Task: estimate the PET-OMat-S+D3(BJ) (machine-learned potential) result for C$_{22}$H$_{10}$Cl$_{4}$N$_{2}$ (space group P$\bar{1}$) (pressurized to 3 GPa).
Answer: volume 10.5 Å³/atom
When C22H10Cl4N2 (P-1) at ambient pressure is measured, the volume is 12.57 Å³/atom (174 K, diffraction).